Comparing methods with experiment: lattice constant c

2H epsilon-GaSe: calculated: r2SCAN+D3(BJ) 16.07 Å; rVV10 16 Å; PBE+D3(BJ) 15.86 Å; r2SCAN+rVV10 16.05 Å | lab: 15.9 Å (ε)
T′-La2CuO4 (I4/mmm): calculated: PBE 12.66 Å; r2SCAN 12.62 Å; PBEsol 12.49 Å | lab: 13.18 Å (tetragonal); 13.25 Å (K2NiF4 type)
BaYMn2O5 (P4/nmm): calculated: PBE+U 7.758 Å | lab: 7.65 Å (diffraction); 7.655 Å (powder, X-ray diffraction)
K5AuP2 (P63/mmc): calculated: HSE06 18.76 Å; PBEsol 18.6 Å | lab: 18.716 Å (diffraction)
Pt8Al21 (I41/a): calculated: r2SCAN 10.69 Å | lab: 10.676 Å (powder X-ray diffraction)
NiGa2S4 (P-3m1): calculated: rev-vdW-DF2 12 Å | lab: 12.002 Å (trigonal layered)
LaRhAs (I41md): calculated: r2SCAN 14.97 Å | lab: 14.95 Å (diffraction)
UFeC2 (P4/nmm): calculated: r2SCAN 7.028 Å | lab: 7.42 Å (tetragonal ScCoC2 type, powder XRD)